Computed values

HISS+SOC predicts that Y2SiSe (P4/mmm) (at the lattice parameters of Sc2SiSe) has a computed energy band gap of 0.00 eV.
revM11 gives In3Al3Sb2As4 (P3m1) a computed energy band gap of 4.88 eV.
PBEsol+D3 gives LuFCl2 (C2/c) (at 12 gigapascals) a computed energy band gap of 4.73 eV.
TM gives LaYZnAl (Imm2) a computed energy band gap of 0.00 eV.
HSE06 predicts that Zn4CuSi (P4/mmm) has a computed energy band gap of 0.00 eV.
HSE06 predicts that CaNi2Al (R-3m) has a computed energy band gap of 0.00 eV.
HSE06 predicts that Zn5SSe2Te2 (R3m) has a computed energy band gap of 1.47 eV.
WC predicts that AuAgSn4 (P4/mmm) has a computed energy band gap of 0.00 eV.
r2SCAN gives atokite (Pd3Sn) ((110) in-plane biaxial strain of +3%, no out-of-plane cell relaxation) a computed energy band gap of 0.00 eV.
In the lab, CrB2 (P6/mmm) shows a band gap of 0 eV (a metal, no gap). HSE12s+SOC gives CrB2 (R-3m) a computed energy band gap of 0.00 eV.
HSE06 gives MgCd3Te4 (R3m) a computed energy band gap of 1.82 eV.
SOGGA11-X gives CdPb5Se6 (C2/m) a computed energy band gap of 2.67 eV.
r2SCAN+D3(BJ) predicts that InB3Sb2As2 (R3m) has a computed energy band gap of 0.00 eV.
HSE06 predicts that Ti3Ta2NbMn3Ru3 (Cmm2) has a computed energy band gap of 0.00 eV.
Experimentally, In0.75Ga0.25P (P63mc) has a band gap of 1.6 eV (nanostructure, 10 K, photoluminescence assigned to band-to-band emission). r2SCANh predicts that In3GaP4 (Pm) has a computed energy band gap of 1.57 eV.
SCAN0 gives MgBeGe2As4 (I-4) a computed energy band gap of 2.06 eV.
In experiments on unstrained KF (rocksalt, Fm-3m), the band gap is 10.7 eV. HSE06 predicts that carobbiite (KF) (ε_biax = -0.8% in the (111) plane) has a computed energy band gap of 8.13 eV.
HSE06 predicts that Cs2KInBr3Cl (Pm) has a computed energy band gap of 3.80 eV.
rVV10 gives ZrTiSe2Te2 (P2/m) a computed energy band gap of 0.00 eV.
BEEF-vdW gives AgCdAsS4 (I-4) (at the lattice parameters of AgZnAsS4) a computed energy band gap of 1.40 eV.
r2SCAN+D3(BJ) gives Al2SnSe (I-42d) a computed energy band gap of 1.37 eV.
M06-2X predicts that PbCdSn2Se4 (C2/m) has a computed energy band gap of 2.75 eV.
HSE12 predicts that Pd2PtSe6 (R-3) has a computed energy band gap of 0.00 eV.
LDA gives ZrPt2Cu (I4/mmm) a computed energy band gap of 0.00 eV.
PBEsol predicts that AlSn2GeC3N (Pm) has a computed energy band gap of 1.50 eV.
LDA gives SrCu2SiS3Se (P1) (ε_biax = -0.8% in the (001) plane) a computed energy band gap of 1.44 eV.
GW (G0W0 from r2SCAN) gives Si2Se3O (C2) a computed energy band gap of 4.15 eV.
HSE06 gives Ag2SiSTe2 (Cmc2_1) a computed energy band gap of 1.28 eV.
DD-RSH-CAM+SOC gives SrCa2SSe2 (Immm) (ε_biax = -3.6% in the (001) plane) a computed energy band gap of 3.25 eV.
HSE06 gives LuZrTaO6 (P42nm) a computed energy band gap of 4.97 eV.
optPBE-vdW gives AgAl4 (C2/m) a computed energy band gap of 0.00 eV.
HSE12s gives Mg2PbGeN4 (Pmn21) a computed energy band gap of 1.97 eV.